DFT results

We ran HISS on InPb (P4/mmm, no. 123) (in the InSn lattice) (remark: without LO-TO splitting) and found that its maximum zone-center phonon frequency (no LO-TO splitting) is 83 1/cm.

When V₆PtZn (Pm-3, no. 200) is calculated with GGA-PBEsol (remark: without LO-TO splitting), the maximum zone-center phonon frequency (no LO-TO splitting) is 289 1/cm.

When YVO4 (I41/amd) (+1.5% shear strain between [001] and [100]) is calculated with MACE-MPA-0+D3(BJ) (machine-learned potential) (remark: without LO-TO splitting), the maximum zone-center phonon frequency (no LO-TO splitting) is 881 1/cm. In the lab, unstrained YVO4 (I41/amd) shows a highest zone-centre phonon of 891.1 cm⁻¹ (Raman).

We ran r²SCAN+D3(BJ) on Mo₃S₂SeTe₃ (Cm, no. 8) (at 2 gigapascals) (remark: without LO-TO splitting) and found that its maximum zone-center phonon frequency (no LO-TO splitting) is 411 1/cm.

When Ni4CdSb (C2/m) is calculated with HSE (remark: doubtful; without LO-TO splitting), the maximum zone-center phonon frequency (no LO-TO splitting) is 226 1/cm.

We ran LDA on K₂MoF₅ (P4/mmm, no. 123) (remark: not the ground state; without LO-TO splitting) and found that its maximum zone-center phonon frequency (no LO-TO splitting) is 649 1/cm.

We ran HSE on W₈Al₃C (P422, no. 89) (remark: without LO-TO splitting) and found that its maximum zone-center phonon frequency (no LO-TO splitting) is 583 1/cm.

We ran r²SCAN on In5N4P (R3m) (-0.75% uniaxial strain along [0001]) (remark: without LO-TO splitting) and found that its maximum zone-center phonon frequency (no LO-TO splitting) is 572 1/cm.

We ran GGA-PBEsol on BaLaAgS₃ (Cmcm, no. 63) (remark: without LO-TO splitting) and found that its maximum zone-center phonon frequency (no LO-TO splitting) is 270 1/cm.

When L12 TiCo₃ (-0.75% (001) biaxial strain) is calculated with MEAM (force field) (remark: without LO-TO splitting), the maximum zone-center phonon frequency (no LO-TO splitting) is 282 1/cm.

We ran r²SCAN on Cd2ZnSe3 (Cmc21) (remark: without LO-TO splitting) and found that its maximum zone-center phonon frequency (no LO-TO splitting) is 218 1/cm.

When delta-AuSn (P63/mmc) (+2.4% biaxial strain in the (0001) plane, other dimensions held) is calculated with HSE (remark: without LO-TO splitting), the maximum zone-center phonon frequency (no LO-TO splitting) is 148 1/cm.

We ran GFN1-xTB (tight binding) on ordered Sn₀.₂₅Si₀.₂₅Ge₀.₅ (P3m1, no. 156) ([1-100] axis strained uniaxially by +1.5%) (remark: without LO-TO splitting) and found that its maximum zone-center phonon frequency (no LO-TO splitting) is 344 1/cm.

We ran GGA-PBEsol on Ca₄N₂ClI (P-6m2, no. 187) ([11-20] axis strained uniaxially by -1%) (remark: without LO-TO splitting) and found that its maximum zone-center phonon frequency (no LO-TO splitting) is 489 1/cm.

We ran PET-OMAD-S (machine-learned potential) on PbGe₅ (P6₃mc, no. 186) (remark: without LO-TO splitting) and found that its maximum zone-center phonon frequency (no LO-TO splitting) is 255 1/cm.

We ran Stillinger-Weber (force field) on Hg₂ZnSeTe₂ (I-4m2, no. 119) (remark: without LO-TO splitting) and found that its maximum zone-center phonon frequency (no LO-TO splitting) is 262 1/cm.